Computed values

Crystal & Space group & Case & Theory & Remark & Result & expt. \\
\hline
Pt$_{3}$Rh$_{3}$Al$_{2}$ & Pmmm & - & r2SCAN meta-GGA & - & formation energy -0.6 eV per atom & - \\
simple cubic Bi & Pm-3m & - & r2SCAN meta-GGA & - & volume 35 A^3/atom & Bi (R-3m): volume 35.07 Å³/atom (78 K, diffraction) \\
MgCu2-type HoAl$_{2}$ & - & uniaxial [001] strain of +3.6%, laterally clamped & PET-OMat-S (machine-learned potential) & not the ground state & strain-induced change in total energy 12.48 meV/atom; applied uniaxial stress (σ > 0 for tension) 5.279 GPa & - \\
C6H3I3 & P212121 & at 6 GPa & r2SCAN meta-GGA & - & directionally averaged hole effective mass (harmonic mean) 1.007 m₀ & - \\
RbCrSe$_{2}$ & R-3m & magnetic configuration: parallel & DFT (PBEsol) & - & largest local magnetic moment (spin contribution) 2.998 μB & - \\
Co$_{2}$Fe$_{4}$Ni$_{3}$ & C2/m & - & EAM (force field) & - & G$_{VRH}$ 44.41 GPa; Young's modulus (Voigt–Reuss–Hill average) 120.8 GPa; Poisson's ratio (Hill) 0.360; polycrystalline longitudinal sound velocity 4.893 km s⁻¹; transverse wave speed c$_{T}$ in a polycrystalline solid 2.290 km s⁻¹; Θ$_{D}$ (elastic) 342.3 K & - \\
Co$_{2}$PdFe$_{4}$ & I4mm & - & HSE06 hybrid DFT & - & net magnetic moment μ 2.3 μB per atom & - \\
CrPd & P4/mmm & - & DFT (PBEsol) & - & density ρ 9.809 g/cm3; avg. NN distance r$_{NN}$ 2.657 angstrom; length of lattice vector a 2.657 angstrom; length of lattice vector c 3.799 angstrom; average nearest-neighbor distance at the 12-coordinate Pd site 2.667 angstrom & - \\